NaTiO3 (space group P4mm, no. 99) by PW91 (remark: without LO-TO splitting) -> ω_max(Γ) 768 cm^-1
Ga2TeSe (space group P3m1, no. 156), ε_biax = -2.4% in the (0001) plane by PBE+D3(BJ) -> computed band-gap energy 0.56 eV [measured: GaTe0.5Se0.5 (alloy, monoclinic, C2/m): band gap 1.8 eV (nanostructure, photoluminescence)]
CoPdNi2Si8 (space group Cm, no. 8), ε_biax = -0.8% in the (010) plane by r2SCAN -> V/N 13.3 A^3/atom
Nb5C2N3 (space group R-3m), +1% biaxial strain in the (10-10) plane, other dimensions held by PBE -> average nearest-neighbour interatomic distance 2.212 Å, shortest C–neighbor distance in the first coordination shell 2.191 Å, longest C bond length in the first coordination shell 2.201 Å
antiperovskite CdCNi3 by r2SCAN (remark: without LO-TO splitting) -> ω_max(Γ) 531 cm^-1
TaNb2AsO10 (space group Pm, no. 6), uniaxial strain ∥ [010]: -1% by SCAN -> orientationally averaged effective hole mass (harmonic average) 1.737 mₑ
LuGa2AlO6 (space group R3, no. 146) by SevenNet-l3i5 (machine-learned potential) -> lowest zone-centre optic mode frequency (negative when imaginary) 132.2 cm^-1
calcite-type vanadium(III) borate, FM by rSCAN -> computed band-gap energy 0.32 eV
WSSe, two-dimensional (2D) nanosheet, +0.75% uniaxial strain along the shortest lattice vector by HSE06 (remark: doubtful) -> IP 5.44 eV
monoclinic aluminum orthoniobate (space group C2/m, no. 12), +1% [001] uniaxial strain, lateral dimensions fixed by PBEsol -> orientationally averaged effective hole mass (harmonic average) 2.889 mₑ, E_strain 1.107 meV per atom, σ (uniaxial, tension positive) 3.195 GPa
B1 carborundum by MS2 (remark: doubtful: it includes the strain energy of another functional's geometry) -> formation energy from the elements 0.59 eV/atom [measured: SiC (cubic, beta, F-43m): formation enthalpy -65.3 kJ/mol (298.15 K)]
BaAl4 (space group I4/mmm, no. 139) by PET-MAD-S 1.6 (machine-learned potential) (remark: without LO-TO splitting) -> ω_max(Γ) 311 cm^-1
IrCo3GeSi3 (space group R3, no. 146) by PBEsol -> unit-cell parameter a 6.379 Å, c-axis lattice parameter 7.915 Å, crystal density 9.394 g/cm³, average nearest-neighbour interatomic distance 2.344 Å, shortest Si–neighbor distance in the first coordination shell 2.332 Å, longest Si bond length in the first coordination shell 2.931 Å
wurtzite boron monophosphide, ε_biax = +2% in the (0001) plane by PBE -> strain perpendicular to the (0001) plane -0.184 %
RuNi3Si8 (space group Cmmm, no. 65) by PBEsol -> electronic density of states near the Fermi level (within about 0.4 eV) 0.239 states/eV per atom
Pb2SbVO6 (space group Pmm2) by revPBE (remark: doubtful: it includes the strain energy of another functional's geometry) -> formation energy from the elements -1.30 eV/atom